According to MACE-MPA-0 (machine-learned potential), Ga3AlPSb3 (Cm) has a mean atomic volume of 27.3 Å³ per atom. According to DFT (PBEsol), CdSiP2 (#122) has a mean atomic volume of 20.9 Å³ per atom. According to DFT (r2SCAN), W2TiSi2C5 (#160) (+3% uniaxial strain along [0001]) has a mean atomic volume of 12.1 Å³ per atom. According to r²SCAN+rVV10, HfTi4S10 (#12) (-0.8% biaxial strain in the (001) plane) has a mean atomic volume of 19.8 Å³ per atom. According to hybrid DFT (HSE06), LaRhNiP2 (#119) has a mean atomic volume of 15.9 Å³ per atom. According to vdW-DF3-opt1, YPd2In (#194) (at 9 GPa) has a mean atomic volume of 18.5 Å³ per atom. According to DFT (r2SCAN), Co4As3PSeS3 (#146) has a mean atomic volume of 14.4 Å³ per atom. According to DFT (r2SCAN), Ti2SiO6 (P-31m) has a mean atomic volume of 9.2 Å³ per atom. At the DFT (LDA) level, SiO2 (#5) (+0.75% uniaxial strain along [100]) shows a mean atomic volume of 16.4 Å³ per atom. When unstrained SiO2 (P3221) is measured, the volume is 12.54 Å³/atom (diffraction). According to DFT (PBEsol), Cu2Sc2S3Te (#5) has a mean atomic volume of 19.0 Å³ per atom. At the optPBE-vdW level, GaGeBi (R-3m) shows a mean atomic volume of 30.6 Å³ per atom. According to AM05, CdZnSi2Sb4 (#82) has a mean atomic volume of 28.7 Å³ per atom.